DFT results

compound & symmetry & system & theory & remark & theoretical E$_{g}$^dir [eV] & experiment \\
\hline
TlBiS$_{2}$ & R$\bar{3}$m & - & HSE06 & - & 0.99 & band gap = 0.4 eV \\
Ca2Ge & Pnma & on the r2SCAN structure & CAM-B3LYP & - & 3.03 & - \\
alpha-TeO2 & P41212 & - & HSE06 & - & 4.18 & smallest direct gap = 3.79 eV (alpha-TeO2 (paratellurite), powder, diffuse reflectance spectroscopy) \\
wulfenite (PbMoO$_{4}$) & I4$_{1}$/a & - & r2SCAN0 & - & 5.00 & - \\
α-quartz GeO$_{2}$ & - & - & r2SCAN0 & - & 6.95 & band gap = 6.6 eV (hexagonal, quartz type) \\
RbAuI$_{3}$ & C2/m & on the r2SCAN+rVV10 structure & G0W0@r2SCAN & - & 1.08 & - \\
NaGe$_{3}$P$_{3}$ & Pmc2$_{1}$ & - & r2SCAN-L & - & 1.64 & - \\
rock salt BaSe & - & on the r2SCAN+rVV10 structure & LC-ωPBE & - & 7.75 & smallest direct gap = 3.66 eV (NaCl structure, 2 K, at X) \\
SrBi$_{2}$O$_{6}$ & P$\bar{3}$1m & - & r2SCAN+D4 & - & 2.04 & - \\
Cs$_{2}$ZnSn$_{3}$Se$_{8}$ & P2$_{1}$2$_{1}$2$_{1}$ & - & PBEsol & - & 1.04 & band gap = 2.12 eV (orthorhombic) \\
KSbSe$_{2}$ & P$\bar{1}$ & on the r2SCAN+rVV10 structure & HSE06 with spin-orbit coupling & - & 2.08 & - \\
CaZn$_{2}$P$_{2}$ & P$\bar{3}$m1 & - & LDA & - & 1.01 & - \\
MoI2 & Cmce & - & revTPSS & it relaxed far from the starting structure & 1.84 & - \\
BaGa$_{2}$Ge$_{2}$O$_{8}$ & P2$_{1}$/c & - & LDA & - & 3.47 & - \\
defect chalcopyrite CdIn$_{2}$Te$_{4}$ & I$\bar{4}$ & - & r2SCAN, corrected for spin-orbit coupling & - & 1.08 & smallest direct gap = 1.25 eV (293 K, unpolarized, optical absorption) \\
rutile SnO2 & P42/mnm & - & HSE06, corrected for spin-orbit coupling & - & 2.94 & band gap = 3.5 eV (approximate) \\
β-GeS2 & P21/c & on the r2SCAN+rVV10 structure & HSE06 with spin-orbit coupling & - & 3.47 & - \\
delafossite CuFeO$_{2}$ & R$\bar{3}$m & - & LAK & - & 0.89 & - \\
α-MnSO$_{4}$ & - & - & HSEsol & - & 5.96 & - \\
CsCl-type CsBr & Pm$\bar{3}$m & on the r2SCAN+rVV10 structure & G0W0@HSE06 & - & 7.57 & band gap = 7.3 eV \\
rutile (TiO$_{2}$) & - & on the r2SCAN structure & LC-ωPBE & - & 8.79 & smallest direct gap = 3.2 eV (rutile) \\
gamma-Ge3N4 & Fd-3m & - & LDA & - & 2.17 & - \\
EuCdGeSe$_{4}$ & Ama2 & - & r2SCAN0 & - & 2.90 & band gap = 2.25 eV \\
NaSmP$_{2}$S$_{6}$ & P2$_{1}$/c & - & LDA & 4f levels left out & 2.69 & - \\